Computed values

Hf2TiNiSi4 [Pm]
functional: MS2
N(E) within ~0.4 eV of E_F: 0.504 states/eV per atom

CuCr2Se4 [I4_1/amd], Al_{Cu} defect, 1 in 4
functional: PBE
energy of substitution: -1.22 eV

orthorhombic Sr2Si [Pnma]
functional: PBEsol
atomic volume: 32.3 Å^3/atom
experiment: volume 33.35 Å³/atom (diffraction)

ZrO2(100) surface [P4_2/nmc], 3.6 Å film
functional: revTPSS
computed min. direct gap: 3.806 eV
experiment: ZrO2 (tetragonal, P42/nmc): smallest direct gap 5.87 eV (film, nanostructure, 5 nm layers in Al2O3 nanolaminate, Al2O3 absorption subtracted, optical transmission and reflection)

InAl3O6 [R3], V_{O}[0] defect (4-fold site), 40-atom cell, from the pure elements
functional: MACE-MPA-0 (machine-learned potential)
formation enthalpy: 5.50 eV

Na8Ti3SnO12 [C2]
functional: PBEsol
atomic volume: 11.2 Å^3/atom

Ga2AlSb3(100) surface [Imm2], 4.4 Å film
functional: HSEsol
ionisation energy: 5.43 eV

NbMo2(100) surface [Fmmm], 7.9 Å film
functional: PBEsol
E_surf: 3.44 J/m^2

Ge2STe [Cm], C_{Ge} defect (site 4 of 4), 1 in 16
functional: PBEsol
energy of substitution: 3.84 eV

Au, (111) film, about 12 Å thick, with Ag for the outermost Au
functional: r2SCAN
N(E) within ~0.2 eV of E_F: 0.273 states/eV per atom

Na4SiGeO6 [Cm]
functional: PBEsol
m_h* (harmonic average over directions): 3.810 m₀

SiGe2N4 [Imma]
functional: PBEsol
remark: doubtful
formation energy: -0.46 eV per atom

Ge3H, sheet
functional: HSE06
electron affinity: 3.97 eV

RuIrSi4 [P4/mmm], Au_{Ru} defect, 1 in 4
functional: r2SCAN
N(E) within ~0.4 eV of E_F: 0.399 states/eV per atom

Li2AuSn [F-43m], (110) surface, 4.6 Å film
functional: PET-OMat-S (machine-learned potential)
E_surf: 0.58 J/m^2

B1 TaC, V_{Ta}[0] defect, 32-atom cell, C-rich
functional: PBE
formation enthalpy: 2.74 eV